N [Cmcm] (at 1.5 GPa) was studied in vdW-DF3-opt1, where its theoretical E_gap equals 6.72 eV. Measurements on N2 (Pa-3) find an optical gap of 8.5 eV (film, 6 K, VUV absorption).
Hf2Ag2ZnF14 [C2/m] was studied in B1WC, where its theoretical E_gap equals 1.12 eV.
Within DSH, orthorhombic PbCl2 (+0.75% shear strain between [010] and [100]) is found to have a theoretical E_gap of 5.55 eV. Experimentally, unstrained PbCl2 (orthorhombic, Pnma) has a band gap of 4.88 eV (298 K).
ordered Hf0.5Ti0.5O2 [Pm] was studied in QSGW, where its theoretical E_gap equals 4.63 eV. As measured, Hf0.5Ti0.5O2 (orthorhombic, Pbcn) has an optical gap of 3.42 eV (nanostructure, nanocrystalline sputtered film, allowed indirect transition, optical transmission).
Within HLE16, PbHgS2 [P21/m] is found to have a theoretical E_gap of 1.26 eV.
ordered MnSe0.5Te0.5 [P3m1] (on the lattice of Cd2SeTe) was studied in HISS, where its theoretical E_gap equals 1.52 eV. Experimentally, MnSe0.5Te0.5 (alloy, P63mc) has a band gap of 2.7 eV (film, UV-visible optical transmission).
Zr2Ta2C3 [C2/m] was studied in BLYP, where its theoretical E_gap equals 0.00 eV.
InNbF5 [Imma] was studied in r²SCAN, where its theoretical E_gap equals 0.00 eV.